DFT results

When a ScHf4N4(001) slab [I4/m] (t_film = 9.0 Å) is calculated with r²SCAN+D3(BJ)-ATM+SOC, the work function is 2.5 eV.
When substitutional C on the N site (site 2 of 2) in Sc4ZnN3 [P6_3/mmc] (doped with 5.56% carbon) is calculated with BEEF-vdW, the N(E) within ~0.4 eV of EF is 0.419 states/eV per atom.
We ran r²SCAN+D3(BJ) on a 2D sheet of WMoSSe3 [P2_1/m] (1-layer) and found that its me* is 0.42 m0.
When a neutral vacancy on the Ge sublattice (site 11 of 14) in SnGe7 [Pm] (32-atom host supercell, Ge-rich regime) is calculated with PBEsol, the defect formation enthalpy ΔHf is 1.6 eV.
We ran HISS on the (10-10) surface of HfZr2Ru3 [P-3m1] (7.9 Å film) and found that its work function is 3.4 eV.
When Pt substituting for Ni in Y2NiGe3 [P6/mmm] (1 in 4) is calculated with SCAN+rVV10 (remark: doubtful: it includes the strain energy of another functional's geometry), the substitutional energy is -1.1 eV.
We ran WC on Ag4TeSe5 [I4/m] and found that its formation energy is -0.1 eV atom⁻¹.
As measured, LaVO4 (P21/c) has b = 7.281, c = 6.722 Å (monoclinic (monazite type), powder, P21/n setting, XRD reference data, on the paper's own axes). When monazite-type lanthanum orthovanadate is calculated with PBEsol, the cell parameter a is 6.661 angstrom, the b-axis lattice constant is 7.245 angstrom, the c-axis length is 8.323 angstrom and the angle β between the conventional lattice vectors a and c is 125.5 degrees.
We ran LDA+U on Cs2CuMnI3Cl3 [Fmm2] and found that its magnetic moment per atom is 0.4 μB/atom.
When La2Zn6SiGe [Amm2] is calculated with HSE06, the V/N is 19 A^3/atom.
When CsKMoOF5 [Imm2] is calculated with PET-OMat-S (machine-learned potential) (remark: doubtful: the cell and its end members may not have kept one structure), the mixing enthalpy with respect to I4mm Cs2MoOF5 and I4mm K2MoOF5 is 8.030 meV/atom.
We ran HSE06 on a neutral vacancy on the Cu sublattice (8-fold site) in Zr2PdNiCu2Ga2 [P-4m2] (32-atom simulation cell) and found that its N(E) within ~0.4 eV of EF is 0.331 states/eV per atom.
We ran PBEsol on Ti2Te [I4/mmm] and found that its N(E) within ~0.2 eV of EF is 0.740 states/eV per atom and its mean Fermi velocity ⟨vF⟩ is 3.880 10⁵ m/s.
When neutral antisite Ag on the Sr sublattice in Sr2AgAuO4 [C2/m] (vs. pure elements, 24 atoms/cell) is calculated with PBEsol, the defect formation enthalpy ΔHf is 6.5 eV.
We ran HSE06 on substitutional vanadium on the Ge site in α-germanium(II) telluride [R3m] (sublattice concentration 1/16) (remark: doubtful: it includes the strain energy of another functional's geometry) and found that its substitutional energy is -1.5 eV.
When a neutral vacancy on the Zn sublattice (next to 2 Zn) in Sr3Zn3Al [P-1] (vs. pure elements, 28 atoms/cell) is calculated with r²SCAN+D4, the defect formation enthalpy ΔHf is 0.7 eV.
When the (11-20) surface of WMo2Ru3 [P-6m2] (4.1 Å film) is calculated with PBEsol, the surface formation energy is 3.1 J/m2.
We ran PBEsol on a neutral vacancy on the Rh sublattice (site 1 of 4) in MnFe2Rh9 [P4/mmm] (vs. pure elements, 48 atoms/cell) (remark: not the ground state) and found that its defect formation enthalpy ΔHf is 2.1 eV.
When a 2D sheet of MoReS4 [C2/m] (1-layer) is calculated with rev-vdW-DF2, the cleaving energy is 0.4 J/m2.
When a neutral vacancy on the K sublattice (site 2 of 2) in K4Cu2AsSb [Amm2] (vs. pure elements, 32 atoms/cell) is calculated with HSE06 (remark: doubtful: it includes the strain energy of another functional's geometry), the defect formation enthalpy ΔHf is 1.7 eV.
When substitutional vanadium on the Ta site (next to 12 Co and 4 Ta) in TiTa3Co8 [P-4m2] (sublattice concentration 1/6) is calculated with r2SCAN, the substitutional energy is 0.0 eV.
When hexagonal Mn3Sn is calculated with PBEsol+DMFT, the largest long-lived d-shell local moment in the paramagnetic state is 3.479 μ_B and the highest instantaneous on-site magnetic moment of the d electrons is 3.639 μ_B.
We ran r2SCAN on BaSnS3 [C2/m] and found that its formation energy is -1.3 eV atom⁻¹.
When substitutional W on the Ir site in L12 TiIr3 [Pm-3m] (doped with 16.7% tungsten) is calculated with WC, the N(E) within ~0.4 eV of EF is 0.827 states/eV per atom.
We ran HSE06 on Fe2CoSn3 [Cmmm] and found that its magnetic moment per atom is 1.3 μB/atom.
We ran HSE06 on the (100) surface of Be2SnGeP4 [I-4] (5.3 Å film) (remark: doubtful: the cells may differ in a second way, such as a distortion that only some of them made, so their differences needn't come from the stated change) and found that its computed bandgap is 0.8 eV.
When Ti4NiZn [P4/mmm] is calculated with PBEsol+DMFT, the largest long-lived d-shell local moment in the paramagnetic state is 0.126 μ_B, the highest instantaneous on-site magnetic moment of the d electrons is 1.694 μ_B and the quasi-particle mass in units of the bare band mass is 1.205.
When a neutral vacancy on the S sublattice (next to 6 Zr) in HfZrCS [P-6m2] (vs. pure elements, 32 atoms/cell) is calculated with optB88-vdW (remark: doubtful: it includes the strain energy of another functional's geometry), the defect formation enthalpy ΔHf is 4.5 eV.
We ran HSE06+D3(BJ) on Zr2SnPtSe8 [P3m1] and found that its computed largest eigenvalue gap in the neighborhood of the Fermi level is 0.538 eV and its computed HOMO-LUMO gap is 0.538 eV.
We ran PBEsol on substitutional La on the Ca site in Ca2MgCu4Si3 [C222] (sublattice concentration 1/6) and found that its N(E) within ~0.4 eV of EF is 0.421 states/eV per atom.
We ran r2SCAN on neutral antisite Sb on the Cd sublattice in CsKCd2Sb2 [P-3m1] (24-atom simulation cell) (remark: doubtful: the moment doesn't fit the electron count, so bands are partly filled on this k-mesh) and found that its net spin magnetic moment per cell is 0.667 μ_B and its max. atomic spin moment ms is 0.183 μ_B.
In the lab, Ni2GeO4 (Fd-3m) shows an ordered moment of 2.2 μB (cubic, for Ni, 4.2 K). We ran r²SCAN+rVV10 on Ni2GeO4 [Fd-3m] and found that its max. atomic spin moment ms is 1.677 μ_B.